FePtPdNi (Pmmm, orthorhombic), 8 GPa by DFT-PBE → magnetic moment 1.2 μB/atom
defect chalcopyrite HgGa2Se4 (I-4), -1% biaxial strain in the (001) plane by TPSS → calculated band gap 1.1 eV [experiment: unstrained HgGa2Se4 (I-4): band gap 2.08 eV (experimental column of Table 2)]
Ni12LiAl3 (P4/mmm) by DFT-PBEsol → density of states within about 0.4 eV of the Fermi level 0.973 states/eV per atom, spin polarisation near the Fermi level -35.14 %, largest spin moment on one atom 0.526 μB
MgCdScGa3O8 (R3m, rhombohedral) by DFT-PBEsol (remark: doubtful) → hole mass (harmonic mean over directions) 1.549 m_e
ordered TiSi0.75Ge0.25 (P2/m, monoclinic) by PET-OMat-S (machine-learned potential) → formation energy -0.5 eV/atom
ordered PbS0.4Se0.6 (C2/m, monoclinic) by DFT (LDA) (remark: doubtful: the gap is so narrow that the bands may be crossed or inverted) → calculated smallest direct gap 0.120 eV
LuTlTe2 (I4/mcm) by DFT-PBEsol (remark: doubtful) → hole mass (harmonic mean over directions) 0.418 m_e
CuAlNBr (R3m, rhombohedral) by PBE+D3(BJ) → density of states within about 0.2 eV of the Fermi level 0.387 states/eV per atom, mean Fermi velocity 3.169 10⁵ m/s
ordered Zr0.125Ti0.875Si (Amm2, orthorhombic), -1.6% (100) biaxial strain by DFT-PBE → density of states within about 0.4 eV of the Fermi level 0.581 states/eV per atom
LiF by DFT (LDA) → calculated smallest direct gap 9.699 eV [experiment: band gap 13.6 eV (direct)]
Nb4CN3 (P3m1) by DFT-r2SCAN → density of states within about 0.2 eV of the Fermi level 0.360 states/eV per atom
Zr3Mo3Bi2 (R32, rhombohedral) by DFT-PBE → calculated band gap 0.0 eV